r2SCAN+rVV10 gives WC-type zirconium monotelluride an average volume per atom of 24.0 Å³/atom. In the lab, it shows a volume of 23.68 Å³/atom (diffraction).

B3LYP gives In7Ga25O48 (Cm) (no spin) an average volume per atom of 12.1 Å³/atom.